DFT results

In2AlSb3 in I4/mmm, -1.5% uniaxial strain along [110]
functional: DFT (r2SCAN)
a-axis length: 4.201 Å
c-axis length: 17.98 Å
theoretical density: 6.510 g/cm3
average distance from each atom to its closest neighbor: 2.901 Å
shortest In nearest-neighbour distance: 2.948 Å
first-shell In bond distance (max.): 3.088 Å

ZrVCu2Ga4 in P4mm, +1.5% uniaxial strain along [100]
functional: DFT (r2SCAN)
volume per atom: 15.3 Å^3/atom

CO2-III in Cmce, No. 64, at 6 GPa
functional: PBEsol+D3(BJ)
electron effective mass: 1.24 m_0

LaCoSn6 in P4/mmm, No. 123
functional: DFT-PBEsol
lowest Γ-point phonon frequency excluding acoustic modes (imaginary reported as negative): -27.37 cm^-1

CuSn2O3 in P4mm, No. 99, -1.5% uniaxial strain along [110]
functional: OFR2
electronic DOS in a window of about ±0.4 eV centered on the Fermi energy: 0.247 states/eV per atom

CrBrI2 in Amm2, No. 38
functional: r2SCAN+rVV10
remark: not the ground state
volume per atom: 33.4 Å^3/atom

Pd2AuSn in P4/mmm, No. 123
functional: DFT-PBEsol
elastic-constant Debye temperature TD: 220.7 K

FeBi2O6 in Pnnm, No. 58, at 20 GPa
functional: DFT (r2SCAN)
electronic DOS in a window of about ±0.4 eV centered on the Fermi energy: 0.255 states/eV per atom
spin polarisation near the Fermi level: 1.96 %
largest local magnetic moment (spin contribution): 1.028 Bohr magnetons

AlSnO3 in P-31m, No. 162
functional: DFT-PBEsol
elastic-constant Debye temperature TD: 438.4 K

CdSe in P63/mmc, started as NiAs type
functional: rev-vdW-DF2
bulk elastic modulus: 65 GPa
measured: CdSe (wurtzite, P63mc): bulk modulus = 53 GPa

MoGeO2 in P3m1, No. 156, on the lattice of MoSnO2
functional: rev-vdW-DF2
theoretical energy gap: 0.00 eV

MnCoC2 in Amm2, No. 38, at 6 GPa
functional: hybrid DFT (HSE06)
bulk elastic modulus: 296 GPa